TmCuO2 [R-3m]; r2SCAN meta-GGA; volume 14.6 A^3/atom
γ-Fe2WO6; r²SCAN+U; volume 10.8 A^3/atom [expt.: volume = 10.59 Å³/atom (diffraction)]
Gd3YV4O16 [C222]; r²SCAN+U; volume 13.7 A^3/atom